[r2SCAN] RuLaBa₂O₆ (No. 148), Na_{Ba}, on 1 of 6 sublattice sites (remark: not the ground state): calculated widest gap near the Fermi level = 0.748 eV, calculated gap between filled and empty levels = 0.000 eV
[RS-DDH] AgAlO2 (Pna21), Se substituting for Ag, 1 in 8: calculated widest gap near the Fermi level = 2.356 eV, calculated gap between filled and empty levels = 2.356 eV, net spin moment of the cell = 1 μB, largest spin moment on one atom = 0.393 μB [experimental value: undoped AgAlO2 (Pna21): band gap 2.8 eV (powder)]
[PBE0] Sn₄HfS₃Se₇ (No. 156): calculated widest gap near the Fermi level = 1.629 eV, calculated gap between filled and empty levels = 1.629 eV
[HSE06] ordered Sn₀.₁₂₅Ge₀.₂₅Si₀.₆₂₅ (No. 38), C_{Sn}, on 1 of 4 sublattice sites: calculated widest gap near the Fermi level = 0.829 eV, calculated gap between filled and empty levels = 0.829 eV